Calculated properties

## AgCuSn2 in Pmm2
PBEsol results
density of states within about 0.2 eV of the Fermi level: 0.368 states/eV per atom
Drude plasma energy (mean over directions): 7.204 eV
resistivity times mean free path, ρλ (mean over directions): 11.11 10⁻¹⁶ Ω m²

## AuSn2 in Fm-3m
PW91 results
density of states within about 0.2 eV of the Fermi level: 0.575 states/eV per atom
mean Fermi velocity: 9.208 10⁵ m/s

## TiWRuAl in F-43m
AM05 results
density of states within about 0.2 eV of the Fermi level: 1.246 states/eV per atom
mean Fermi velocity: 2.929 10⁵ m/s

## B19 MoPt, +1.5% isotropic strain within the (010) plane
PBEsol results
density of states within about 0.2 eV of the Fermi level: 0.704 states/eV per atom
mean Fermi velocity: 3.947 10⁵ m/s
Drude plasma energy (mean over directions): 5.124 eV
resistivity times mean free path, ρλ (mean over directions): 9.302 10⁻¹⁶ Ω m²
energy relative to the unstrained cell: 13.13 meV/atom
mean in-plane stress, positive in tension: 9.207 GPa

## hcp Cd in P63/mmc
PBEsol results
density of states within about 0.2 eV of the Fermi level: 0.212 states/eV per atom
mean Fermi velocity: 14.49 10⁵ m/s
shear modulus (Hill average): 20.61 GPa
Young's modulus (Hill average): 54.93 GPa
elastic constant C11: 128.2 GPa
elastic constant C12: 58.04 GPa
experimental value: shear modulus 24 GPa (polycrystal, cast block, average over directions, torsion), Young's modulus 49.9 GPa (polycrystal, 291 K, cast, static or longitudinal vibrations), C11 121.2 GPa (single crystal), C12 40.4 GPa (hcp, single crystal, 298 K)

## theta-Al2Cu in I4/mcm, at 1.5 GPa
PBEsol results
density of states within about 0.2 eV of the Fermi level: 0.335 states/eV per atom
shear modulus (Hill average): 45.14 GPa
Young's modulus (Hill average): 119.8 GPa
elastic constant C11: 190.8 GPa
elastic constant C12: 83.81 GPa
elastic constant C13: 70.88 GPa
experimental value: Al2Cu (I4/mcm) at ambient pressure: shear modulus 41.4 GPa (4.2 K, ultrasonic pulse-echo), Young's modulus 110 GPa

## fcc Pd, +1.2% uniaxial strain parallel to [001]
LDA results
density of states within about 0.2 eV of the Fermi level: 2.133 states/eV per atom
mean Fermi velocity: 3.004 10⁵ m/s
Drude plasma energy (mean over directions): 7.455 eV
Drude plasma energy (in the basal plane): 7.447 eV
Drude plasma energy (along c): 7.470 eV
resistivity times mean free path, ρλ (mean over directions): 4.046 10⁻¹⁶ Ω m²
experimental value: unstrained Pd (Fm-3m): plasma energy 5.5 eV, plasma energy 5.46 eV (Drude fit by eye to infrared optical constants)

## WTaCSi in P3m1
r2SCAN results
density of states within about 0.2 eV of the Fermi level: 0.583 states/eV per atom
mean Fermi velocity: 3.362 10⁵ m/s
Drude plasma energy (mean over directions): 4.049 eV
Drude plasma energy (in the basal plane): 3.963 eV
Drude plasma energy (along c): 4.215 eV
resistivity times mean free path, ρλ (mean over directions): 12.04 10⁻¹⁶ Ω m²

## Ta3TiC4 in Cmmm
PBE results
density of states within about 0.2 eV of the Fermi level: 0.309 states/eV per atom

## LiIrAl2 in Fm-3m
LAK results
density of states within about 0.2 eV of the Fermi level: 0.369 states/eV per atom
mean Fermi velocity: 8.176 10⁵ m/s

## Os in P63/mmc
r2SCAN results
density of states within about 0.2 eV of the Fermi level: 0.573 states/eV per atom
Drude plasma energy (mean over directions): 8.617 eV
Drude plasma energy (in the basal plane): 8.093 eV
Drude plasma energy (along c): 9.579 eV
resistivity times mean free path, ρλ (mean over directions): 5.587 10⁻¹⁶ Ω m²
resistivity times mean free path, ρλ (in the basal plane): 6.509 10⁻¹⁶ Ω m²

## D022 TaAl3, -3.6% isotropic strain within the (110) plane
PBEsol results
density of states within about 0.2 eV of the Fermi level: 0.134 states/eV per atom
Drude plasma energy (mean over directions): 1.832 eV
resistivity times mean free path, ρλ (mean over directions): 56.47 10⁻¹⁶ Ω m²
energy relative to the unstrained cell: 48.57 meV/atom
mean in-plane stress, positive in tension: -14.88 GPa